Computed values

Crystal  Space group  Case  measured  Method  Remark  Result
Sn2Ta4C3Ge3  P3m1, trigonal  -  -  DFT (LDA)  -  formation energy 0.5 eV/atom
TeMoO6  P4/mmm  at 2.5 GPa  -  DFT-r2SCAN  -  volume 13 Å³/atom
ordered GaTe0.5Se0.5  P3m1, trigonal  -1.2% biaxial strain parallel to (0001)  GaTe0.5Se0.5 (alloy, monoclinic, C2/m): band gap 1.8 eV (nanostructure, photoluminescence)  HSE06@PBE  -  calculated band gap 1.0 eV
yttrium gallium nitride YGaN2  P4/mmm, tetragonal  -  -  DFT-PBE  doubtful  density of states within about 0.2 eV of the Fermi level 0.130 states/eV per atom
Pb3As2O8  C2, monoclinic  with the lattice vectors of Pb3V2O8  -  DFT-PBEsol  -  calculated band gap 3.3 eV
MnTe  P63/mmc  at 6 GPa  -  DFT-PBE  doubtful  density of states within about 0.2 eV of the Fermi level 0.534 states/eV per atom
ordered AlSb0.25P0.25As0.5  Pm, monoclinic  -  -  DFT-PBEsol  without LO-TO splitting  highest zone-center phonon 402 cm-1
MgCoO2  Pmmm  -  -  DFT (LDA)  doubtful  density of states within about 0.4 eV of the Fermi level 0.751 states/eV per atom
Si2GeN4  P2_1/m, monoclinic  +1% [100] uniaxial strain  -  DFT-PBE  -  hole mass (harmonic mean over directions) 1.112 m_e
CaSnO3  P4mm  -  -  DFT-r2SCAN  -  formation energy -2.4 eV/atom
ordered Cd0.4Zn0.6Se0.2Te0.8  R3m, rhombohedral  -2.4% axial strain along [1-100] at fixed cross-section  -  DFT-PBEsol  -  mean distance to the nearest neighbour 2.612 Å; shortest distance from Zn to its first shell of neighbours 2.606 Å; longest distance from Zn to its first shell of neighbours 2.629 Å
tungsten molybdenum chromium nitride W2MoCrN4  P-3m1, trigonal  -  -  SevenNet-0 (machine-learned potential)  -  volume 10 Å³/atom